First-principles data

ZrTiVCrGe2 (2 1 0) surface (No. 11) by r²SCAN -> surface energy σ 1.76 J/m^2
Zn3(BO3)2 (No. 167) by G0W0 with spin-orbit coupling -> calculated band gap E_g 4.88 eV
Na2NiH6 (No. 225) by r²SCAN -> bulk modulus B_0 27 GPa
CsTi2BiTe (1 1 0) surface (No. 107) by r²SCAN -> surface energy σ 0.47 J/m^2
NbFe4Ru2Al5 (No. 10) by r²SCAN -> volume per atom 13.2 A^3/atom
Nd2Tb4O8(O2) (No. 12) by r²SCAN -> volume per atom 14.2 A^3/atom
AlMo2(BO3)3 (No. 147) by r2SCAN+DMFT at 600 K -> proportion of states on the magnetic ions at the poorer edge of the DMFT band gap, defined as 0 if the gap is absent or set by a broad band 82 %
LiCuMn3Se4 (No. 215) by r²SCAN -> largest atomic magnetic moment 4.25 Bohr magnetons, magnetization 0.00 T, energy of the lowest non-ferromagnetic order relative to the ferromagnetic state -114 meV per magnetic atom
YTi7O12 (No. 15) by r2SCAN+U (remark: the magnetic order is undecided) -> largest atomic magnetic moment 0.74 Bohr magnetons, magnetization 0.35 T, energy of the lowest non-ferromagnetic order relative to the ferromagnetic state 1 meV per magnetic atom
GeS2 (No. 9) by DD-r2SCANH with spin-orbit coupling -> calculated band gap E_g 3.19 eV [experiment: GeS2 (amorphous): optical gap 3.07 eV]
In2GeSe5 (No. 36) by r2SCAN+rVV10 -> calculated band gap E_g 1.49 eV
PdCrSe3 (No. 11) by r2SCAN+rVV10 -> largest atomic magnetic moment 3.19 Bohr magnetons, magnetization 0.00 T, absolute value of the spin polarization at E_F 0.00 %, energy of the lowest non-ferromagnetic order relative to the ferromagnetic state -9 meV per magnetic atom
ScZn2Ga (No. 36), nonmagnetic calculation by r²SCAN -> calculated density 6.21 g cm⁻³, atomization energy per atom 2.88 eV/atom, electronic density of states at the Fermi level N(E_F) 0.347 per eV per atom
Zn2Al2PN5 (No. 33) by r2SCAN+rVV10 -> enthalpy of formation -1.06 eV/atom
scheelite-type BaMoO4 by HSE -> calculated band gap E_g 5.59 eV [experiment: optical gap 4.5 eV (scheelite, powder, ball-milled 5 h at 500 rpm, crystallite size 24 nm, UV-Vis absorption)]
BaMgSb2 (P-6m2) by r2SCAN+rVV10 -> enthalpy of formation -0.71 eV/atom
Bi2I (No. 63) by r2SCAN+rVV10 -> net magnetic moment μ 0.00 μB per atom
Zn4CO (No. 1) by r²SCAN -> enthalpy of formation -0.46 eV/atom
SnWSe5 (No. 1) by r2SCAN+rVV10 -> calculated density 6.21 g cm⁻³, energy relative to competing phases 62 meV per atom, atomization energy per atom 4.02 eV/atom
BiOF (I-4) by DD-RSH-CAM with spin-orbit coupling -> calculated difference between the lowest direct and fundamental band gaps (E_dir − E_g) in DD-RSH-CAM 0.02 eV
CoInIrS4 (No. 74) by r2SCAN+rVV10 -> volume per atom 18.8 A^3/atom
MgVO2 (P2/c) by r²SCAN -> bulk modulus B_0 177 GPa
AlSi5B23 (No. 8) by HSE -> calculated direct band gap 1.99 eV
MoMnGe (No. 62) by r²SCAN -> calculated density 8.49 g cm⁻³, energy relative to competing phases 45 meV per atom, atomization energy per atom 4.38 eV/atom, electronic density of states at the Fermi level N(E_F) 0.40 per eV per atom
RuSi2As4 (Pbca), no spin by r2SCAN+rVV10 -> calculated density 5.76 g cm⁻³, atomization energy per atom 4.29 eV/atom
MgFeCuAs2 (No. 156) by r²SCAN -> bulk modulus B_0 75 GPa
Nb2Se (No. 12) by r²SCAN -> calculated density 7.81 g cm⁻³, energy relative to competing phases -21 meV per atom, atomization energy per atom 5.75 eV/atom, electronic density of states at the Fermi level N(E_F) 0.53 per eV per atom
Zn2Sb2S5 (C2/c) by r2SCAN+rVV10 -> net magnetic moment μ 0.00 μB per atom
V2GaSn (No. 216) by r²SCAN -> volume per atom 16.5 A^3/atom
spinel CoCr2O4 (Fd-3m) by HSE -> calculated direct band gap 3.86 eV [experiment: band gap 2.5 eV (single crystal, 10 K, optical conductivity onset from reflectivity)]
VRuAs (P-62m) by GGA-PBEsol -> calculated density 8.88 g cm⁻³, energy relative to competing phases 101 meV per atom, electronic density of states at the Fermi level N(E_F) 1.00 per eV per atom
Cr3Si4O12 (No. 2) by r2SCAN+U+rVV10 -> enthalpy of formation -2.73 eV/atom